PET-OMat-S (machine-learned potential) run on GaWO4F [#129] finished: cell volume per atom = 13.9 A^3/atom
r²SCAN run on ordered Rb0.5Li0.5Br [#71], uniaxial strain ε = +1.5% along [100] finished: cell volume per atom = 31.8 A^3/atom; vs observed: unstrained Rb0.5Li0.5Br (Cmcm): volume 31.56 Å³/atom (diffraction)
r²SCAN run on rock-salt AlN, at 10 GPa finished: cell volume per atom = 7.9 A^3/atom; vs observed: AlN (P63mc) at ambient pressure: volume 10.43 Å³/atom (diffraction)
PBEsol run on ordered Cd0.5Zn0.5Se [#156] finished: cell volume per atom = 25.2 A^3/atom
vdW-DF3-opt2 run on CuSnBi [#186] finished: cell volume per atom = 24.5 A^3/atom
PBEsol run on Cd3Zn2STe4 [Cm], -3.6% biaxial strain in the (010) plane finished: cell volume per atom = 28.3 A^3/atom
PET-OMAD-S (machine-learned potential) run on chalcopyrite CdSnAs2 [I-42d] finished: cell volume per atom = 28.0 A^3/atom
PBEsol run on Sc2SbBi [#194] finished: cell volume per atom = 25.5 A^3/atom
GFN1-xTB (tight binding) run on Pb3CdSe4 [#12] finished: cell volume per atom = 25.6 A^3/atom
SevenNet-l3i5 (machine-learned potential) run on CaCrOSe [#31] (remark: doubtful: it relaxed to a cell whose proportions differ from the given one's by over 8%) finished: cell volume per atom = 21.4 A^3/atom
r²SCAN run on Ta5Mo2 [#166] finished: cell volume per atom = 17.2 A^3/atom
HSE06 run on ordered Sn0.1Si0.7Ge0.2 [#8] finished: cell volume per atom = 21.9 A^3/atom
SevenNet-0 (machine-learned potential) run on CsRb3K2As2 [#156] finished: cell volume per atom = 43.5 A^3/atom
r²SCAN run on ordered Fe2Sb0.25As0.75 [#107] finished: cell volume per atom = 14.7 A^3/atom
MACE-MPA-0 (machine-learned potential) run on TiN [#187] finished: cell volume per atom = 9.8 A^3/atom; vs observed: TiN (Fm-3m): volume 9.51 Å³/atom (diffraction)
PET-OMat-S (machine-learned potential) run on ZrSi2CGe2 [Imm2] finished: cell volume per atom = 18.9 A^3/atom
PET-OMat-S (machine-learned potential) run on HfTiFe10 [C2/m] finished: cell volume per atom = 12.4 A^3/atom
r²SCAN run on Ba2AlBiO6 [#225] finished: cell volume per atom = 13.4 A^3/atom
PBEsol run on Pb3Ge5 [#38], under biaxial strain of +1.5% in the (010) plane finished: cell volume per atom = 29.6 A^3/atom
HISS run on Cd3HgS3Te [#156] finished: cell volume per atom = 27.4 A^3/atom
MS0 run on Ta2NbW3 [#123] finished: cell volume per atom = 16.5 A^3/atom
PBEsol run on Y4Si3GeO14 [Pm] finished: cell volume per atom = 13.0 A^3/atom
r²SCAN run on GaAlAsSb [#25], at 1.5 GPa finished: cell volume per atom = 25.4 A^3/atom
HISS run on MgRuGa [#47], under biaxial strain of +1.6% in the (100) plane finished: cell volume per atom = 18.1 A^3/atom